DFT results

Task: estimate the PBEsol result for GeHfSiZr3 (space group C2).
Answer: density of states within about 0.4 eV of the Fermi level 0.564 states/eV per atom, highest zone-centre vibration of the computed cell 330.0 cm⁻¹ and energy of mixing from Hf4GeSi and Zr4GeSi in the I422 structure 1.259 meV/atom

Task: estimate the PBEsol result for C3Ge2Zr (space group Imm2) (remark: doubtful).
Answer: mean electronic relative permittivity 12.06, mean lattice thermal conductivity at 300 K 44.98 W/(m K), mean lattice thermal conductivity at 300 K with a single isotope of each element 59.07 W/(m K) and long-wavelength refractive index (mean over directions) 3.472

Q: What does r2SCAN give for Al4CuPdY2 (space group Amm2)?
A: The lattice constant a is 6.827 Å, the lattice constant b is 4.240 Å, the lattice constant c is 10.23 Å, the density is 5.108 g/cm³ and the mean distance to the nearest neighbour is 2.625 Å.

Task: estimate the PBEsol result for rock-salt CaTe (space group Fm-3m).
Answer: mean electronic relative permittivity 6.859, long-wavelength refractive index (mean over directions) 2.619 and birefringence (extraordinary less ordinary index) 0.000

Task: estimate the HSE06 result for Mn6N (space group P-31m).
Answer: volume 9.5 Å³/atom

Task: estimate the PBEsol result for CdIn4Mg4Zn3 (space group P-43m).
Answer: density of states within about 0.4 eV of the Fermi level 0.350 states/eV per atom, highest zone-centre vibration of the computed cell 218.0 cm⁻¹ and energy of mixing from MgZnIn and MgCdIn in the F-43m structure 1.710 meV/atom

Task: estimate the LDA result for Cd4SSe2Te (space group Pmm2) (remark: doubtful: the gap is so narrow that the bands may be inverted).
Answer: hole mass (harmonic mean over directions) 0.083 m_e

Task: estimate the HSE06 result for hexagonal CdTe (-1% uniaxial strain along [0001]).
Answer: theoretical band gap 1.58 eV
Experimentally, CdTe (P63mc) has a band gap of 1.47 eV (film, UV-Vis absorption).

Q: What does vdW-DF-C09 give for NbNi2 (space group Immm)?
A: The formation energy is -0.26 eV/atom.

Task: estimate the r2SCAN result for Ca6OSSi2 (space group C2/m).
Answer: formation energy -1.36 eV/atom

Task: estimate the LDA result for CMgN2 (space group R-3m) (+0.75% shear strain between [11-20] and [1-100]).
Answer: theoretical smallest direct gap 4.329 eV

Q: What does r2SCAN give for CsLi2RbSe2 (space group P4mm) (remark: without LO-TO splitting)?
A: The highest zone-center phonon frequency is 353 cm-1.

Task: estimate the PBEsol result for HfIrMgZn (space group F-43m).
Answer: density of states within about 0.2 eV of the Fermi level 0.549 states/eV per atom, mean Fermi velocity 4.873 10⁵ m/s, shear modulus (Hill average) 51.45 GPa, Young's modulus (Hill average) 138.0 GPa, elastic constant C11 177.7 GPa and elastic constant C12 128.2 GPa

Task: estimate the LDA result for CCdHf2 (space group R3m) (on the lattice of Hf2CSn).
Answer: theoretical band gap 0.00 eV

Q: What does PBEsol give for Ag2CaZr2 (space group I4/mmm) (remark: without LO-TO splitting)?
A: The highest zone-center phonon frequency is 218 cm-1.

Q: What does r2SCAN give for Au2Ga2Se3Te (space group C2)?
A: The mean electron effective mass is 0.07 m_e.

Task: estimate the r2SCAN result for CdZn3Se3Te (space group Cm).
Answer: volume 25.6 Å³/atom

Q: What does r2SCAN give for CN3V2W2 (space group Pm)?
A: The formation energy is -0.54 eV/atom.

Task: estimate the HSE06 result for Al2MoRu3 (space group Cmmm).
Answer: density of states within about 0.2 eV of the Fermi level 0.186 states/eV per atom

Task: estimate the HISS result for Cu2SSc2SeTe2 (space group C2).
Answer: volume 22.2 Å³/atom

Task: estimate the PET-OMAD-S (machine-learned potential) result for Al2Ga3N4P (space group R3m) (-1% biaxial strain in the (10-10) plane).
Answer: energy relative to the unstrained cell 2.232 meV/atom and mean in-plane stress, positive in tension -2.911 GPa

Q: What does rVV10 give for Bi2S2Sb2Se3Te (space group Cm)?
A: The formation energy is -0.33 eV/atom.

Task: estimate the r2SCAN result for YAu4Ag2 (space group I4/mmm).
Answer: density of states within about 0.2 eV of the Fermi level 0.480 states/eV per atom

Task: estimate the HSE12s result for Pd8TeS (space group P-4) (-2.4% biaxial strain in the (001) plane, other dimensions held).
Answer: theoretical band gap 0.00 eV